Computed values

GGA-PBEsol gives Sr2FeMoO6 (P4/mmm) an average volume per atom of 12.1 Å^3/atom. When Sr2FeMoO6 (I4/mmm) is measured, the volume is 12.28 Å³/atom (diffraction).
GGA-PBEsol gives VTi2Si2C5 (P3m1, No. 156) (biaxial ε∥ = +3%, (11-20) plane) an average volume per atom of 12.0 Å^3/atom.
LDA gives KBiSTe (P21/m, No. 11) an average volume per atom of 30.0 Å^3/atom.
GGA-PBEsol predicts that InY2Al4N7 (R3m, No. 160) has an average volume per atom of 13.1 Å^3/atom.
r²SCAN predicts that MoFeIr2 (P4/mmm) (-2.4% uniaxial strain along [001]) has an average volume per atom of 13.4 Å^3/atom.
HSE predicts that CsBrF6 (R-3m) (+1.5% uniaxial strain along [0001]) has an average volume per atom of 20.0 Å^3/atom. As measured, unstrained CsBrF6 (R-3) has a volume of 17.48 Å³/atom (diffraction).
r²SCAN gives CrNi3S4 (P-43m, No. 215) an average volume per atom of 17.3 Å^3/atom.
LDA predicts that monoclinic BaBiO3 (C2/m, No. 12) (+1.5% strain applied along the [001] axis) has an average volume per atom of 16.4 Å^3/atom. Measurements on unstrained BaBiO3 (C2/m) find a volume of 16.51 Å³/atom (diffraction).
rVV10 predicts that C6H10N4O (P-1, No. 2) (under 1 GPa pressure) has an average volume per atom of 8.7 Å^3/atom. Measurements on C6H10N4O (P-1) at ambient pressure find a volume of 10.34 Å³/atom (123 K, diffraction).
r²SCAN predicts that Pb3MgSe4 (R-3m, No. 166) (+1.5% strain applied along the [1-100] axis) has an average volume per atom of 27.4 Å^3/atom.
r²SCAN gives Sn3PbO8 (Pm, No. 6) (biaxial ε∥ = -2%, (001) plane) an average volume per atom of 12.2 Å^3/atom.
r2SCAN+D3(BJ) gives Hf2Te3OCl4 (Cm, No. 8) an average volume per atom of 25.9 Å^3/atom.
HSEsol predicts that Ga2Sb4N3P3 (P3m1, No. 156) has an average volume per atom of 19.5 Å^3/atom.
r²SCAN predicts that Hf5Al2N3 (R-3m, No. 166) (-1% strain applied along the [11-20] axis) has an average volume per atom of 14.7 Å^3/atom.
EAM (force field) predicts that tetra-auricupride (AuCu) (biaxial ε∥ = -1.5%, (100) plane) has an average volume per atom of 14.0 Å^3/atom. In the lab, unstrained AuCu (P4/mmm) shows a volume of 14.39 Å³/atom (diffraction).
LDA gives BaCrS2 (P4/nmm, No. 129) an average volume per atom of 22.1 Å^3/atom.